| Formula | Symmetry | Case | Functional | Remark | Result | experiment |
|---|---|---|---|---|---|---|
| C16H30Si2 | P-1 | P = 2 GPa | rVV10 | - | V/N 8 Å³/atom | C16H30Si2 (P-1) at ambient pressure: volume = 9.78 Å³/atom (178 K, diffraction) |
| Ag3Pd5 | Cm | - | DFT (r2SCAN) | - | DOS within ~0.2 eV of E_F 0.847 states/eV per atom; energy relative to the Imm2 ordering -3.661 meV per atom | - |
| Pb3Ag2Zn2P4 | P-3m1 | - | BLYP | doubtful: it includes the strain energy of another functional's geometry | ΔE_f 0.1 eV atom⁻¹ | - |
| Cr2Ir2Co2GaSi | P-4m2 | - | DFT (LDA) | - | incompressibility 265 GPa | - |
| Sc2VAsO8 | I-4 | under uniaxial strain of +1% in the [001] direction | DFT (r2SCAN) | doubtful | hole effective mass (harmonic mean over directions) 2.549 m_e | - |
| trigonal BaSi2 | P-3m1 | -3% uniaxial strain along [1-100] | CHGNet 0.3.0 (machine-learned potential) | - | V/N 26 Å³/atom | unstrained BaSi2 (P-3m1): volume = 25.20 Å³/atom (diffraction) |
| CaGaPb | P63/mmc | - | DFT (r2SCAN) | - | DOS within ~0.4 eV of E_F 0.119 states/eV per atom | - |
| Ag2CdGeS3Te | Pc | - | DFT (PBEsol) | - | hole effective mass (harmonic mean over directions) 0.285 m_e; energy relative to the Cm ordering 0.508 meV per atom | - |
| RbTlAg2Te2 | P-3m1 | - | TASK | - | hole effective mass (harmonic mean over directions) 0.402 m_e | - |
| Hf7Co6 | R-3m | keeping the Nb7Co6 lattice | DFT (r2SCAN) | - | DOS within ~0.4 eV of E_F 0.787 states/eV per atom | - |
| MnNi5 | P-62m | (0001) biaxial strain, ε = -0.75% | MEAM (force field) | - | V/N 11 Å³/atom | - |
| Nb2Se5 | Pmma | - | DFT (r2SCAN) | - | mass density 5.247 g/cm³; nearest-neighbor distance averaged over all atoms 2.520 angstrom; unit-cell edge length a 9.188 angstrom; cell parameter along the b axis 4.974 angstrom; c 8.042 angstrom; mean radius of the first coordination shell around the selenium site 2.552 angstrom | - |
| AlSnSb | P-3m1 | keeping the AlGeSb lattice | hybrid DFT (HSE06) | - | computed smallest direct gap 1.541 eV | - |
| TiNBr | R-3m | +1.5% biaxial strain in the (0001) plane, other dimensions held | DFT (LDA) | - | electron effective mass m* 1.38 m_e | - |
| GaCu2Ag | P4/mmm | - | HSE12s | without LO-TO splitting | ω_max(Γ) 193 cm^-1 | - |
| MgPbSSe | R3m | under uniaxial strain of +1.2% in the [0001] direction | HSE06@PBE | - | computed smallest direct gap 1.767 eV | - |